formula	space group	system	functional	remark	top optical phonon [cm⁻¹]	measured
TiTaNb2	Fm-3m	-	PET-MAD-S 1.6 (machine-learned potential)	without LO-TO splitting	212	-
ordered Ga0.5Al0.5P	R3m	using the InAlP2 cell parameters	PBEsol	without LO-TO splitting	377	-
RbLaO2	R-3m	at 7.5 GPa	PBEsol	without LO-TO splitting	443	-
zinc-blende GaP	F-43m	-3% biaxial strain in the (111) plane	PBEsol	without LO-TO splitting	380	unstrained GaP (zinc blende, F-43m): highest zone-centre phonon 367.3 cm⁻¹ (300 K, Raman scattering)
TaCuNiAl	P4mm	-	r2SCAN	without LO-TO splitting	313	-
MgZnSe2	R3m	-	PBEsol	without LO-TO splitting	294	-
KNa2CuO2	I4mm	under an applied pressure of 12 GPa	PBEsol	without LO-TO splitting	709	-
Al3N2P	P3m1	-	PBEsol	without LO-TO splitting	691	-
pyrite FeS2	Pa-3	-	PET-OMAD-S (machine-learned potential)	without LO-TO splitting	428	highest zone-centre phonon 430 cm⁻¹ (pyrite, cubic, single crystal, 300 K, micro-Raman)
TaTiW2	P4/mmm	-	PBEsol	without LO-TO splitting	268	-
rutile-type IrO2	-	under an applied pressure of 9 GPa	PBEsol	without LO-TO splitting	801	IrO2 (rutile, P42/mnm) at ambient pressure: highest zone-centre phonon 752 cm⁻¹ (Raman scattering)
AuPd2In	P-3m1	-	PET-OMAD-S (machine-learned potential)	without LO-TO splitting	218	-
2H-CuInO2	P63/mmc	-	PBEsol	without LO-TO splitting	710	CuInO2 (3-layer polytype, R-3m): highest zone-centre phonon 678 cm⁻¹ (powder, Raman)
elpasolite Cs2NaYF6	Fm-3m	-	PET-OMAD-S (machine-learned potential)	without LO-TO splitting	466	highest zone-centre phonon 468 cm⁻¹
TiNbN2	P-3m1	-	r2SCAN	without LO-TO splitting	687	-
spinel MgRh2O4	-	-	PBEsol	without LO-TO splitting	608	-